Computed values

CdCl2-type CdBr2 | PET-OMat-S+D3(BJ) (machine-learned potential) | κl,avg (300 K) 1.692 W m-1 K-1 | lattice thermal conductivity κ⊥ (normal to c) at 300 K 2.204 W m-1 K-1 | lattice thermal conductivity κL along c at 300 K 0.669 W m-1 K-1 | κl,avg (300 K, no isotope scattering) 1.698 W m-1 K-1
Al3NAs2 (space group I-4m2, No. 119) | PET-OMAD-S (machine-learned potential) | κl,avg (300 K) 15.39 W m-1 K-1 | lattice thermal conductivity κ⊥ (normal to c) at 300 K 17.50 W m-1 K-1 | κl,avg (300 K, no isotope scattering) 15.39 W m-1 K-1
zinc-blende ZnS (space group F-43m), -1.6% uniaxial strain along [111] | PET-OMAD-S (machine-learned potential) | κl,avg (300 K) 44.33 W m-1 K-1 | lattice thermal conductivity κ⊥ (normal to c) at 300 K 45.56 W m-1 K-1 | lattice thermal conductivity κL along c at 300 K 41.86 W m-1 K-1 | κl,avg (300 K, no isotope scattering) 51.85 W m-1 K-1 [observed: ZnS (cubic, F-43m): thermal conductivity = 27 W/(m K) (single crystal, undoped); unstrained ZnS (F-43m): thermal conductivity = 27 W/(m K) (m-ZnS grade); unstrained ZnS (cubic, F-43m): thermal conductivity = 0.27 W/(cm K), or 27 W/(m K) (300 K)]
macedonite (TiPbO3), P = 10 GPa | PBEsol (remark: doubtful) | κl,avg (300 K) 4.745 W m-1 K-1 | lattice thermal conductivity κ⊥ (normal to c) at 300 K 5.335 W m-1 K-1 | lattice thermal conductivity κL along c at 300 K 3.565 W m-1 K-1 | κl,avg (300 K, no isotope scattering) 4.761 W m-1 K-1 [observed: TiPbO3 (P4mm) at ambient pressure: thermal conductivity = 2 W/(m K) (single crystal)]
ScInN2 (space group R3m), at 2.5 GPa | PET-MAD-S 1.6 (machine-learned potential) | κl,avg (300 K) 64.33 W m-1 K-1 | lattice thermal conductivity κ⊥ (normal to c) at 300 K 74.41 W m-1 K-1 | lattice thermal conductivity κL along c at 300 K 44.18 W m-1 K-1 | κl,avg (300 K, no isotope scattering) 64.66 W m-1 K-1
Li2CuSb (space group F-43m), +1% uniaxial strain along [111] | PET-OMat-S (machine-learned potential) | κl,avg (300 K) 2.396 W m-1 K-1 | lattice thermal conductivity κ⊥ (normal to c) at 300 K 2.449 W m-1 K-1 | lattice thermal conductivity κL along c at 300 K 2.289 W m-1 K-1 | κl,avg (300 K, no isotope scattering) 2.408 W m-1 K-1
ZrSiC2 (space group P3m1, No. 156) | PET-MAD-S 1.6 (machine-learned potential) (remark: doubtful) | κl,avg (300 K) 59.34 W m-1 K-1 | lattice thermal conductivity κ⊥ (normal to c) at 300 K 61.51 W m-1 K-1 | lattice thermal conductivity κL along c at 300 K 55.00 W m-1 K-1 | κl,avg (300 K, no isotope scattering) 65.76 W m-1 K-1
calcite (CaCO3) | PET-OMAD-S (machine-learned potential) | κl,avg (300 K) 3.079 W m-1 K-1 | lattice thermal conductivity κ⊥ (normal to c) at 300 K 3.055 W m-1 K-1 | lattice thermal conductivity κL along c at 300 K 3.127 W m-1 K-1 | κl,avg (300 K, no isotope scattering) 3.094 W m-1 K-1 [observed: thermal conductivity = 3.57 W/(m K) (calcite, polycrystal, 298 K, average over crystal orientations), thermal conductivity = 4.646 W/(m K) (calcite, in the basal plane, 298 K), thermal conductivity = 5.5 W/(m K) (calcite, along c, 273 K)]
Ca3PCl3 (space group Pm-3m, No. 221) | PET-MAD-S 1.6 (machine-learned potential) | κl,avg (300 K) 4.309 W m-1 K-1 | κl,avg (300 K, no isotope scattering) 4.376 W m-1 K-1
antifluorite Li2O, (001) in-plane biaxial strain of -1% | PET-OMAD-S (machine-learned potential) | κl,avg (300 K) 20.90 W m-1 K-1 | lattice thermal conductivity κ⊥ (normal to c) at 300 K 20.54 W m-1 K-1 | lattice thermal conductivity κL along c at 300 K 21.62 W m-1 K-1 | κl,avg (300 K, no isotope scattering) 21.59 W m-1 K-1
zinc-blende BeS (space group F-43m) | PBEsol | κl,avg (300 K) 183.4 W m-1 K-1 | κl,avg (300 K, no isotope scattering) 203.6 W m-1 K-1
normal spinel Ga2MgO4 | PET-MAD-S 1.6 (machine-learned potential) | κl,avg (300 K) 20.52 W m-1 K-1 | κl,avg (300 K, no isotope scattering) 20.79 W m-1 K-1 [observed: thermal conductivity = 16.26 W/(m K) (spinel, single crystal, 298 K)]
Be2C (space group Fm-3m) | PET-OMat-S (machine-learned potential) | κl,avg (300 K) 107.3 W m-1 K-1 | κl,avg (300 K, no isotope scattering) 108.8 W m-1 K-1 [observed: thermal conductivity = 21 W/(m K) (cubic, 293 K)]
beta-SiC, P = 9 GPa | PET-OMat-S (machine-learned potential) | κl,avg (300 K) 532.6 W m-1 K-1 | κl,avg (300 K, no isotope scattering) 633.7 W m-1 K-1 [observed: SiC (β (cubic, 3C), F-43m) at ambient pressure: thermal conductivity = 5 W/(cm K)]
T2-Al2MgC2, P = 8 GPa | PET-OMat-S (machine-learned potential) | κl,avg (300 K) 23.95 W m-1 K-1 | lattice thermal conductivity κ⊥ (normal to c) at 300 K 25.65 W m-1 K-1 | lattice thermal conductivity κL along c at 300 K 20.56 W m-1 K-1 | κl,avg (300 K, no isotope scattering) 24.87 W m-1 K-1
Mg2CaAs2 (space group P-3m1, No. 164) | PET-MAD-S 1.6 (machine-learned potential) | κl,avg (300 K) 6.691 W m-1 K-1 | lattice thermal conductivity κ⊥ (normal to c) at 300 K 7.311 W m-1 K-1 | lattice thermal conductivity κL along c at 300 K 5.450 W m-1 K-1 | κl,avg (300 K, no isotope scattering) 6.782 W m-1 K-1
tetragonal BaO2 (space group I4/mmm), at 7.5 GPa | PET-OMat-S+D3(BJ) (machine-learned potential) | κl,avg (300 K) 8.333 W m-1 K-1 | lattice thermal conductivity κ⊥ (normal to c) at 300 K 8.889 W m-1 K-1 | lattice thermal conductivity κL along c at 300 K 7.221 W m-1 K-1 | κl,avg (300 K, no isotope scattering) 8.373 W m-1 K-1
antifluorite Na2Se | PBEsol | κl,avg (300 K) 4.209 W m-1 K-1 | κl,avg (300 K, no isotope scattering) 4.254 W m-1 K-1
Al4ZnMgO8 (space group F-43m, No. 216) | PET-OMAD-S (machine-learned potential) | κl,avg (300 K) 22.83 W m-1 K-1 | κl,avg (300 K, no isotope scattering) 23.57 W m-1 K-1
Li4SeS (space group R-3m, No. 166), m/n superlattice, m = 2, n = 2 | PET-OMat-S (machine-learned potential) | κl,avg (300 K) 5.677 W m-1 K-1 | lattice thermal conductivity κ⊥ (normal to c) at 300 K 6.710 W m-1 K-1 | lattice thermal conductivity κL along c at 300 K 3.611 W m-1 K-1 | κl,avg (300 K, no isotope scattering) 5.919 W m-1 K-1
ScAlN2 (space group R-3m) | PET-OMAD-S+D3(BJ) (machine-learned potential) | κl,avg (300 K) 28.49 W m-1 K-1 | lattice thermal conductivity κ⊥ (normal to c) at 300 K 29.08 W m-1 K-1 | lattice thermal conductivity κL along c at 300 K 27.30 W m-1 K-1 | κl,avg (300 K, no isotope scattering) 28.50 W m-1 K-1
ZnBeSe2 (space group R3m, No. 160), (0001) in-plane biaxial strain of +1.5% | PET-OMAD-S (machine-learned potential) | κl,avg (300 K) 21.08 W m-1 K-1 | lattice thermal conductivity κ⊥ (normal to c) at 300 K 22.78 W m-1 K-1 | lattice thermal conductivity κL along c at 300 K 17.66 W m-1 K-1 | κl,avg (300 K, no isotope scattering) 23.03 W m-1 K-1
rock-salt SrS (space group Fm-3m) | PBEsol | κl,avg (300 K) 12.73 W m-1 K-1 | κl,avg (300 K, no isotope scattering) 12.84 W m-1 K-1
In3AlP4 (space group P-43m, No. 215) | PBEsol | κl,avg (300 K) 34.46 W m-1 K-1 | κl,avg (300 K, no isotope scattering) 34.69 W m-1 K-1
In2GaP2As (space group I-4m2) | PBEsol | κl,avg (300 K) 18.50 W m-1 K-1 | lattice thermal conductivity κ⊥ (normal to c) at 300 K 21.41 W m-1 K-1 | κl,avg (300 K, no isotope scattering) 18.67 W m-1 K-1
B3N2As (space group I-4m2), -1% uniaxial strain along [100] | PET-MAD-S 1.6+D3(BJ) (machine-learned potential) | κl,avg (300 K) 51.21 W m-1 K-1 | lattice thermal conductivity κ⊥ (normal to c) at 300 K 64.26 W m-1 K-1 | κl,avg (300 K, no isotope scattering) 53.17 W m-1 K-1
wurtzite CdS (space group P63mc), at 4 GPa | PET-OMat-S (machine-learned potential) | κl,avg (300 K) 9.993 W m-1 K-1 | lattice thermal conductivity κ⊥ (normal to c) at 300 K 9.406 W m-1 K-1 | lattice thermal conductivity κL along c at 300 K 11.17 W m-1 K-1 | κl,avg (300 K, no isotope scattering) 10.44 W m-1 K-1 [observed: CdS (P63mc) at ambient pressure: thermal conductivity = 0.2 W/(cm K) (300 K); CdS (greenockite, P63mc) at ambient pressure: thermal conductivity = 14 W/(m K) (in the basal plane); CdS (wurtzite, P63mc) at ambient pressure: thermal conductivity = 0.2 W/(cm K) (along c)]
zinc blende BP (space group F-43m, No. 216), -1% [111] uniaxial strain | PET-OMAD-S (machine-learned potential) | κl,avg (300 K) 468.7 W m-1 K-1 | lattice thermal conductivity κ⊥ (normal to c) at 300 K 461.6 W m-1 K-1 | lattice thermal conductivity κL along c at 300 K 482.8 W m-1 K-1 | κl,avg (300 K, no isotope scattering) 520.8 W m-1 K-1 [observed: unstrained BP (F-43m): thermal conductivity = 350 W/(m K) (300 K), thermal conductivity = 540 W/(m K)]
zinc blende ZnSe (space group F-43m, No. 216) | PBEsol | κl,avg (300 K) 19.67 W m-1 K-1 | κl,avg (300 K, no isotope scattering) 20.69 W m-1 K-1 [observed: thermal conductivity = 19 W/(m K) (sphalerite)]
B1 LiCl, P = 2 GPa | PBEsol (remark: doubtful) | κl,avg (300 K) 7.393 W m-1 K-1 | κl,avg (300 K, no isotope scattering) 7.620 W m-1 K-1
InAl2P3 (space group P3m1) | PET-OMat-S (machine-learned potential) | κl,avg (300 K) 31.08 W m-1 K-1 | lattice thermal conductivity κ⊥ (normal to c) at 300 K 37.69 W m-1 K-1 | lattice thermal conductivity κL along c at 300 K 17.86 W m-1 K-1 | κl,avg (300 K, no isotope scattering) 31.15 W m-1 K-1
NiTiSi (space group F-43m, No. 216) | PET-OMat-S (machine-learned potential) (remark: doubtful) | κl,avg (300 K) 30.93 W m-1 K-1 | κl,avg (300 K, no isotope scattering) 35.23 W m-1 K-1